Simulation summary

## ScInN2 (space group R-3m, #166), (0001) in-plane biaxial strain of +2%
LDA results
computed minimum direct band gap: 2.210 eV

## In7AlAs8 (space group Pmm2, #25), (001) in-plane biaxial strain of +1.5%
HSE06 results
computed minimum direct band gap: 0.502 eV

## Al2SeS, sheet, on the lattice of Ga2SeS
HSEsol results
computed minimum direct band gap: 2.834 eV

## GaAs, at the lattice parameters of GaP
HSE06 results
computed minimum direct band gap: 2.200 eV
measured: unstrained GaAs (zincblende, F-43m): band gap = 1.43 eV

## Y2GaAl3N6 (space group Cm, #8)
TPSS results
computed minimum direct band gap: 2.259 eV

## In2GaAlAs4 (space group Pmm2, #25)
r²SCAN0 results
computed minimum direct band gap: 1.745 eV

## SrMgSe2 (space group R-3m)
PBE results
computed minimum direct band gap: 2.180 eV

## In2AlGaSSe3 (space group P3m1, #156), uniaxially strained by -1.6% along [1-100]
HSE06@PBE results
computed minimum direct band gap: 1.441 eV

## TlSe-type TlInS2 (space group I4/mcm), +3% shear strain between [001] and [100]
HSE06@PBE results
computed minimum direct band gap: 1.431 eV
measured: unstrained TlInS2 (monoclinic layered, C2/c): smallest direct gap = 2.28 eV (300 K, optical measurements)

## Cd2SO (space group P4/mmm, #123), (110) in-plane biaxial strain of -1%
PBE results
remark: doubtful: the gap is so narrow that the bands may be crossed or inverted
computed minimum direct band gap: 0.876 eV

## GaN (space group P63/mmc, #194), P = 1.5 GPa
HSE06@PBE results
computed minimum direct band gap: 2.926 eV
measured: GaN (hexagonal, P63mc) at ambient pressure: band gap = 3.4 eV

## Cs2O6IBr (space group Cm, #8)
HSE06@PBE results
computed minimum direct band gap: 4.441 eV

## SnGeO2 (space group Cmc21), at 4 GPa
GLLB-SC results
computed minimum direct band gap: 2.868 eV

## Ruddlesden-Popper Ba2PbO4 (space group I4/mmm), at 20 GPa
LDA (VWN) results
computed minimum direct band gap: 2.316 eV

## PbFe2SnO6 (space group R3, #146), uniaxially strained by -1.6% along [0001]
PBEsol results
computed minimum direct band gap: 0.406 eV

## LaCuOS (space group P4/nmm, #129), (110) in-plane biaxial strain of +1.5%
r2SCAN results
computed minimum direct band gap: 2.140 eV
measured: unstrained LaCuOS (P4/nmm): band gap = 3.1 eV

## Hf2SnSiO8 (space group I-4m2, #119), uniaxially strained by -2.4% along [110]
PBEsol results
computed minimum direct band gap: 3.273 eV

## Pb2ScBiO6 (space group P4/mmm, #123)
PBE results
remark: doubtful: the gap is so narrow that the bands may be crossed or inverted
computed minimum direct band gap: 0.088 eV

## GaAlN2 (space group P3m1, #156), uniaxially strained by +1.5% along [1-100]
HSE06@PBE results
computed minimum direct band gap: 4.113 eV

## AsNbO4 (space group Pna21, #33)
HSE06@PBE results
computed minimum direct band gap: 4.571 eV

## NaBiS2 (space group R-3m, #166)
HSE06@PBE results
computed minimum direct band gap: 2.253 eV
measured: NaBiS2 (alloy, Fm-3m): band gap = 1.4 eV (nanostructure, optical absorption)

## wurtzite AlSb (space group P63mc)
PBE+D3(BJ) results
computed minimum direct band gap: 1.032 eV
measured: AlSb (zincblende, F-43m): smallest direct gap = 2.39 eV (0 K)

## orthorhombic MgSiN2 (space group Pna21, #33)
PBE results
computed minimum direct band gap: 4.405 eV
measured: MgSiN2 (Pna21): smallest direct gap = 6.35 eV (film, optical transmittance)

## AlB5N6 (space group P-6m2, #187)
HSE06@PBE results
computed minimum direct band gap: 5.208 eV

## CuI (space group P3m1, #156), (0001) in-plane biaxial strain of +2%
HSE03 results
computed minimum direct band gap: 2.755 eV
measured: unstrained CuI (F-43m): band gap = 3.12 eV

## TaNbSb2O10 (space group Pm, #6), (100) in-plane biaxial strain of -0.75%
PBE results
computed minimum direct band gap: 1.910 eV

## SnPb4SSe4 (space group I4mm, #107), uniaxially strained by +1% along [100]
PBE0 results
computed minimum direct band gap: 0.958 eV

## ZnSn2GeO4 (space group Cm)
rev-vdW-DF2 results
computed minimum direct band gap: 1.273 eV

## CuAlF4 (space group Cmmm, #65)
PW91 results
computed minimum direct band gap: 0.650 eV

## wurtzite SiC, hexagonal wurtzite as starting point
PBE results
computed minimum direct band gap: 3.976 eV
measured: SiC (3C, F-43m): smallest direct gap = 6.0 eV (298 K)

## tetragonal perovskite KNbO3
GW (G₀W₀@PBE) results
computed minimum direct band gap: 3.591 eV

## cubic MoO3
r2SCAN results
computed minimum direct band gap: 1.291 eV
measured: MoO3 (orthorhombic alpha-MoO3, Pnma): smallest direct gap = 3.2 eV (nanostructure, diffuse reflectance spectroscopy)